Computed values

We ran vdW-DF3-opt2 on O1 S3 Zn4 [Pmn2₁] and found that its atomic volume is 17.4 Å³ per atom.
When WP2 (C2/m) is measured, the volume is 14.60 Å³/atom (diffraction). We ran rMS-RPBEl on α-tungsten diphosphide and found that its atomic volume is 14.6 Å³ per atom.
We ran r²SCAN on Hf2 Ir1 [I4/mmm] and found that its atomic volume is 18.6 Å³ per atom.
When Bi1 Cd2 O6 Sc1 [R3] is calculated with HSE06, the atomic volume is 12.9 Å³ per atom.
When La3 P2 S1 [P3̄m1] is calculated with vdW-DF3-opt1, the atomic volume is 26.3 Å³ per atom.
We ran HSE12 on Cd1 In1 Li2 [F4̄3m] and found that its atomic volume is 19.1 Å³ per atom.
We ran r2SCAN+D4 on Al1 O3 P1 Sr3 [P6₃/mmc] and found that its atomic volume is 21.4 Å³ per atom.
When Mg1 Pt2 Sr1 Zn1 [I4̄m2] is calculated with PET-OMAD-S (machine-learned potential), the atomic volume is 20.1 Å³ per atom.
When Hg2 S1 Se1 [P4̄m2] is calculated with r2SCAN-L, the atomic volume is 28.6 Å³ per atom.
We ran TPSS on In1 Ni1 Ru1 Sc1 [F4̄3m] and found that its atomic volume is 15.7 Å³ per atom.
When Cd1 P4 S1 Tl4 [R3m] (pressure: 1 GPa) is calculated with HISS, the atomic volume is 25.9 Å³ per atom.
We ran Hartree-Fock on As2 Li3 Lu1 [C2/m] and found that its atomic volume is 18.5 Å³ per atom.
We ran optPBE-vdW on Ga3AsN2 [P3m1] and found that its atomic volume is 15.5 Å³ per atom.
We ran r²SCAN on Cu1 I2 Li4 N1 [Immm] and found that its atomic volume is 20.0 Å³ per atom.
When Al3NPAs [Imm2] is calculated with vdW-DF3-opt2, the atomic volume is 17.3 Å³ per atom.
Experiment gives unstrained GaS (P63/mmc) a volume of 21.57 Å³/atom (diffraction). We ran r2SCAN+D4 on hexagonal gallium(II) sulfide (+1.5% [0001] uniaxial strain) and found that its atomic volume is 21.8 Å³ per atom.
We ran LDA on Au1 Mg1 Ta2 [P4/mmm] and found that its atomic volume is 17.2 Å³ per atom.
When Cu4 Se5 Te1 [I4/m] is calculated with r²SCAN, the atomic volume is 18.6 Å³ per atom.
When SrAgLaIn [P4mm] is calculated with r²SCAN, the atomic volume is 30.4 Å³ per atom.
When Ca2 N2 Pd1 [I4/mmm] is calculated with PBEsol, the atomic volume is 15.4 Å³ per atom.
We ran SOGGA on Co1 Ti5 [Cmmm] and found that its atomic volume is 15.1 Å³ per atom.
When Ru3 V2 [I4/mmm] is calculated with HISS, the atomic volume is 13.2 Å³ per atom.
We ran OFR2 on Ca2 In1 Pd1 [P4/mmm] and found that its atomic volume is 24.1 Å³ per atom.
We ran PBEsol on Al4 Co6 Nb1 Ta1 [I4/mmm] (-2.25% (001) biaxial strain) and found that its atomic volume is 11.7 Å³ per atom.
When SbInO3 [R3c] is calculated with r²SCAN (remark: doubtful), the atomic volume is 15.8 Å³ per atom.
When Cs1 S3 Si1 [P1̄] (-1.5% [100] uniaxial strain) is calculated with PET-OMat-S (machine-learned potential), the atomic volume is 29.2 Å³ per atom.
We ran HSE06 on Au2 Er1 Ga2 Sr1 [P3̄m1] and found that its atomic volume is 22.9 Å³ per atom.
We ran MACE-MPA-0 (machine-learned potential) on O1 Sc1 Se1 [Cmce] and found that its atomic volume is 15.6 Å³ per atom.
In the lab, BN (F-43m) shows a volume of 5.91 Å³/atom (diffraction). We ran SevenNet-l3i5 (machine-learned potential) on c-boron nitride and found that its atomic volume is 5.9 Å³ per atom.
We ran rev-vdW-DF2 on Cd2 O1 Se1 [P3m1] (pressure: 1 GPa) and found that its atomic volume is 22.1 Å³ per atom.
When BaTa2Se6 [P-31m] is calculated with LDA, the atomic volume is 27.7 Å³ per atom.
We ran HSE06 on Mg2 S5 Se1 Sn4 [Pmm2] and found that its atomic volume is 23.0 Å³ per atom.